Simulation summary

Cu1 Pd6 Sb2 (space group P-62m) by GGA-PBEsol => mean atomic volume 15.8 Å³ per atom
Hg1 Mg5 Se4 Te2 (space group P3m1) by PET-OMat-S (machine-learned potential) => mean atomic volume 29.9 Å³ per atom
zinc-blende GaN, under uniaxial strain of -0.8% in the [110] direction by GFN1-xTB (tight binding) => mean atomic volume 12.9 Å³ per atom [measured: unstrained GaN (P63mc): volume = 11.52 Å³/atom (diffraction)]
ordered ZrTe0.5Se0.5 (space group Pmc21) by GGA-PBEsol => mean atomic volume 22.0 Å³ per atom
C6Al2Cl10N2S4 (space group P-1) by rVV10 => mean atomic volume 21.6 Å³ per atom [measured: volume = 22.63 Å³/atom (293 K, diffraction)]
Bi1 S3 Sc1 (space group P-1), P-1 atomic arrangement with 75% mixed pairs by r²SCAN => mean atomic volume 25.0 Å³ per atom
LaGaO (space group P4/nmm) by GGA-PBEsol => mean atomic volume 21.3 Å³ per atom
Ba2TaPbO6 (space group P4/mmm) by r²SCAN => mean atomic volume 15.5 Å³ per atom
C1 Fe2 Sc2 Sn2 (space group C2/m), NM calculation by r²SCAN => mean atomic volume 16.7 Å³ per atom
Co4 P4 S1 Se3 (space group R3) by r²SCAN => mean atomic volume 14.2 Å³ per atom
W1 Zn6 (space group Fm-3m) by PET-OMAD-S (machine-learned potential) => mean atomic volume 15.5 Å³ per atom
C7H5Br2NO2 (space group P-1), under uniaxial strain of +1% in the [010] direction by r2SCAN+rVV10 => mean atomic volume 11.9 Å³ per atom [measured: unstrained C7H5Br2NO2 (P-1): volume = 12.35 Å³/atom (293 K, diffraction)]
Bi1 In1 Se2 (space group R3m) by r2SCAN+rVV10 => mean atomic volume 29.2 Å³ per atom
Cu1 In4 O7 (space group C2/m) by GGA-PBEsol => mean atomic volume 13.6 Å³ per atom
O3 Sr1 Te1 (space group P21/c) by r²SCAN => mean atomic volume 17.2 Å³ per atom [measured: O3 Sr1 Te1 (C2): volume = 17.89 Å³/atom (295 K, diffraction)]
Hf1 Pt2 S6 (space group C2/m) by MACE-MPA-0+D3(BJ) (machine-learned potential) => mean atomic volume 19.3 Å³ per atom